Simulation summary

DFT (PBE) gives PbNbO3 in Pm-3m a N(E) within ~0.2 eV of E$_{F}$ of 0.392 states/eV per atom.
DFT (PBE) predicts that BiK$_{2}$Mg$_{2}$Sb in P4mm has a m$_{e}$* of 0.10 mₑ.
DFT (LDA) predicts that GaS (gallium sulfide) in R$\bar{3}$m ((0001) plane strained biaxially by -1.2%) has a calculated band-gap energy of 1.45 eV. Measurements on GaS (3-layer polytype, R-3m) find a band gap of 2.55 eV (film, room-temperature photoluminescence).
PBE+U predicts that CsNi$_{2}$F$_{7}$ (cesium nickel fluoride) in Cmmm has a highest spin moment of any atom of 2.250 Bohr magnetons.
DFT (r2SCAN) predicts that SrFe$_{2}$HfO$_{6}$ (strontium iron hafnium oxide) in R32 has a highest spin moment of any atom of 4.141 Bohr magnetons.
LDA (VWN) gives NbAg$_{7}$ intermetallic in Im$\bar{3}$m a N(E) within ~0.2 eV of E$_{F}$ of 1.643 states/eV per atom.
PET-OMat-S (machine-learned potential) predicts that CdZnSb4 in F222 has a lowest optical phonon frequency at Γ (imaginary shown as negative) of 30.62 cm-1.
HSE06@PBE gives O$_{6}$Si$_{2}$Zr in C2 ([100] axis strained uniaxially by -2%) a calculated band-gap energy of 6.87 eV.
DFT (PBE) gives RuB4 in Pnnm an atomic volume of 8.2 Å3/atom.
MACE-MPA-0 (machine-learned potential) predicts that MnFeNi$_{6}$ intermetallic in P4/mmm (remark: without LO-TO splitting) has a maximum zone-center phonon frequency (no LO-TO splitting) of 265 cm-1.
DFT (LDA) predicts that Cl$_{2}$OSr$_{2}$ in Cmmm has a calculated direct band gap of 3.663 eV.
SCAN predicts that cubic perovskite KO$_{3}$Ta ((001) plane strained biaxially by -1.2%) (remark: doubtful) has an orientationally averaged effective hole mass (harmonic average) of 1.452 mₑ.
PET-MAD-S 1.6 (machine-learned potential) predicts that CaSrBi intermetallic in Imm2 has a lowest optical phonon frequency at Γ (imaginary shown as negative) of 46.92 cm-1.
MACE-MPA-0 (machine-learned potential) gives Co3Ni4Cu in P3m1 (-2% biaxial strain in the (10-10) plane) an atomic volume of 10.8 Å3/atom.
DFT (PBE) predicts that ordered Cd$_{0.2}$Zn$_{0.8}$S in P3m1 ((0001) plane strained biaxially by +1%) has a m$_{e}$* of 0.19 mₑ.
PET-OMat-S (machine-learned potential) gives P2MoO8 in Pnnm (remark: without LO-TO splitting) a maximum zone-center phonon frequency (no LO-TO splitting) of 1223 cm-1.
PBE+D3(BJ) gives AuBiFP in P3m1 a unit-cell parameter a of 4.157 Å, a unit-cell edge length c of 6.065 Å, a density ρ of 8.342 g cm⁻³ and a mean nearest-neighbour (NN) spacing of 2.412 Å.
PBE+U gives Ca3Co2TiO8 in P21 an atomic volume of 12.1 Å3/atom.
DFT (PBEsol) predicts that Cs$_{3}$Bi$_{7}$Se$_{12}$ (cesium bismuth selenide) in Cm ([100] axis strained uniaxially by +2%) has a unit-cell parameter a of 27.75 Å, a lattice constant b of 4.184 Å, a unit-cell edge length c of 13.05 Å, a density ρ of 6.464 g cm⁻³, a mean nearest-neighbour (NN) spacing of 2.951 Å and a minimum first-shell distance around Se of 2.787 Å. As measured, Cs3Bi7Se12 (Cm) has a = 27.733, b = 4.177, c = 13.286 Å (293 K, X-ray diffraction, on the paper's own axes).
PBE0@PBE gives ZnCd$_{2}$WN$_{4}$ (zinc cadmium tungsten nitride) in Pc ((001) plane strained biaxially by +1.5%) a calculated band-gap energy of 3.14 eV.
PBE+U predicts that Eu$_{10}$RuHg$_{3}$ intermetallic in P6$_{3}$/mmc has a calculated E$_{g}$ sampled on the k-grid (possibly larger than the full-zone gap, set to 0 when less than 0.1 eV) of 0.00 eV.
DFT (PBE) gives HfTiO4 in Pmn21 (+1.12% shear strain between [001] and [010]) a mean nearest-neighbour (NN) spacing of 1.898 Å, a minimum first-shell distance around O of 1.800 Å and a d$_{max}$ from O to its first coordination shell of 2.092 Å.
PBE+D3(BJ) predicts that Br$_{2}$P$_{5}$ in R$\bar{3}$m has an atomic volume of 19.0 Å3/atom.
DFT (PBE) predicts that NaHgSb (sodium mercury antimonide) in P6$_{3}$/mmc has an atomic volume of 30.4 Å3/atom.